Simulation summary

## MgCdS₂ (#160)
HSE06+D3 results
net spin moment: 0.00 μ_B/atom

## AgZnSiTe₃ (#14)
r²SCAN results
shear elastic modulus: 12 GPa
Young modulus: 32 GPa

## BAsO3 (P213)
r²SCAN results
static relative permittivity: 3.1

## BaMg2WN4 (I-42m)
the Bethe-Salpeter equation (on r2SCAN's bands, from G0W0's gap) results
calculated first bright exciton energy (based on the G0W0 gap): 3.54 eV

## Mg₂Zn₅Al₂(Br₂Cl)₂(OH)₁₄F₄ (#2)
r2SCAN+rVV10 results
formation energy per atom: -1.70 eV/atom

## In₄AlN₅ (#36)
r2SCAN+rVV10 with the gap of HSE06, with independent particles results
film extinction coefficient at 193 nm: 1.19
optical constant n of the film at a wavelength of 193 nm: 2.31

## DyCoGa₅ (#123)
r²SCAN results
formation energy per atom: -0.46 eV/atom

## (NO₂)(SO₃F) (#160)
rev-vdW-DF2 results
cell volume per atom: 14.3 Å³/atom

## Sc₃PtAu₂Si₂Sb (#44)
r²SCAN results
cell volume per atom: 20.1 Å³/atom

## KReO4 (I41/a)
r2SCAN+rVV10 results
formation energy per atom: -2.06 eV/atom
measured: formation enthalpy -1.9082 eV/atom (298 K)

## Tm₅S₇ (#12)
r²SCAN results
K_0: 89 GPa

## TlYTe₄ (#140)
r²SCAN results
shear elastic modulus: 17 GPa
Young modulus: 44 GPa

## KInSb₃P (#11)
AMSET without the carriers' screening of phonons (r2SCAN's bands fitted to HSE06's, with spin-orbit coupling) results
AMSET electron drift mobility at room temperature: 190 cm2/V·s
thermoelectric power from AMSET for 10¹⁹ electrons/cm³ at room temperature: -255 μV K⁻¹
second-best-axis μ_n at room temperature computed with AMSET: 134 cm2/V·s
polar optical phonon scattering rate of electrons in the pure crystal at room temperature: 29.3 per ps
Fröhlich scattering fraction for electrons in the impurity-free crystal at room temperature: 89 %
electron conductivity σ_n at room temperature (10¹⁹ electrons/cm³, AMSET): 192 S/cm

## Ti₃GeO₈ (#115)
r2SCAN+U results
shear elastic modulus: 60 GPa
Young modulus: 164 GPa

## vanadium(V) oxide (#62)
Boltzmann equation in r2SCAN+rVV10 results
Wigner coherence term as a fraction of the total lattice thermal conductivity at room temperature (r2SCAN, Boltzmann transport): 10.31 %
highest-to-lowest directional ratio of lattice thermal conductivity κ_l at room temperature obtained by solving the BTE with r2SCAN force constants: 4.70
lowest directional κ_L at room temperature (r2SCAN+vdW): 1.60 W/m-K
average frequency-normalised phonon broadening at room temperature from r2SCAN including dispersion interactions: 2.6 %
r2SCAN BTE lattice thermal conductivity at room temperature, averaged over x, y and z: 3.94 W/m-K
measured: V2O5 (Pmmn): thermal conductivity 4.4 W/(m K) (298 K)

## Pb2Ce2N2Se3 (R-3m)
HSE results
calculated energy band gap: 1.12 eV

## Y₂GaSi (#38)
r²SCAN results
maximum on-site magnetic moment: 0.11 μ_B
saturation magnetic polarisation J_s: 0.00 T
magnitude of the spin polarisation P at the Fermi energy: 0.00 %
lowest energy among non-FM spin configurations, referenced to FM: -13 meV per magnetic atom

## Ti₆NbCN₆ (#160)
anisotropic Eliashberg theory in PBEsol results
T_c obtained by solving the anisotropic Eliashberg equations: 11.1 K

## BiW₃Se₆ (#187)
Meep, on r2SCAN results
extinction ratio of the wire-grid polariser at a wavelength of 365 nm: 26.9 dB
wire-grid polarizer transmittance at 365 nm: 66 %

## magnesite (MgCO3) (R-3c)
r²SCAN results
cell volume per atom: 9.3 Å³/atom
measured: volume 9.32 Å³/atom (diffraction)

## W2AlB2 (P4/mbm)
r2SCAN+rVV10 results
ρ: 12.82 g/cm3
energy above the lowest-energy combination of other phases: 4 meV per atom
atomisation energy per atom: 6.98 eV/atom
total DOS at the Fermi energy: 0.35 per eV per atom

## MgP₄Te (#4)
r2SCAN+rVV10 results
cell volume per atom: 25.1 Å³/atom

## SiBCP (#160), temperature: 300
Boltzmann equation in r2SCAN results
average lattice thermal conductivity at room temperature (r2SCAN): 344.9 W/m-K
lattice thermal conductivity along the least conductive direction at room temperature (BTE, r2SCAN): 286.10 W/m-K
highest-to-lowest directional ratio of lattice thermal conductivity κ_l at room temperature obtained by solving the BTE with r2SCAN force constants: 1.31
mean relative spectral width of the phonon modes at room temperature from Boltzmann transport theory at the r²SCAN level: 0.14 %
Wigner coherence term as a fraction of the total lattice thermal conductivity at room temperature (r2SCAN, Boltzmann transport): 0.08 %

## MoTc₂C₂ (#194)
r²SCAN results
cell volume per atom: 11.0 Å³/atom